DFT results

formula & space group & system & theory & result & observed \\
\hline
half-Heusler GdAuPb & - & - & r²SCAN & density 11.65 g/cm³; cohesive energy 4.21 eV/atom; states at Fermi level 0.02 per eV per atom & - \\
K$_2$CuMnF$_6$ & Cmc2$_1$ & element: Cu & r²SCAN+U+V & mean U by linear response in r2SCAN 6.69 eV; mean V to the ligands by linear response in r2SCAN 1.17 eV & - \\
KAgS & P4/nmm & - & r²SCAN & volume 23.6 Å³ per atom & - \\
FeTiO$_3$ (iron(II) titanate) & Cc & - & r²SCAN+U+rVV10 & volume 10.4 Å³ per atom & FeTiO3 (R-3): volume = 10.53 Å³/atom (diffraction) \\
Cs$_2$ScGaS$_4$ & C2 & - & HSE & energy of formation -1.50 eV per atom & - \\
Na$_2$NiCoO$_4$ & P-1 & - & r²SCAN & density 4.97 g/cm³; cohesive energy 4.35 eV/atom & - \\
CoMnFe$_2$O$_6$ & Ibca & - & r²SCAN+U & density 5.23 g/cm³; energy above competing phases 51 meV/atom & - \\
La$_2$GeI$_2$ & Pnma & - & r²SCAN+rVV10 & volume 33.6 Å³ per atom & La2GeI2 (P-3m1): volume = 37.29 Å³/atom (diffraction) \\
LaAgO$_2$ & R-3m & - & r²SCANh & volume 19.4 Å³ per atom & - \\
SiAs$_2$ (silicon diarsenide) & P-3 & - & r²SCAN+rVV10 & calculated band gap 0.00 eV & - \\
BeSiN$_2$ (beryllium silicon nitride) & P-3m1 & - & r²SCAN+rVV10 & bulk modulus 125 GPa & - \\
KAg$_2$InSb$_2$ & P2$_1$/m & - & GGA-PBE & net moment 0.00 μB per atom & - \\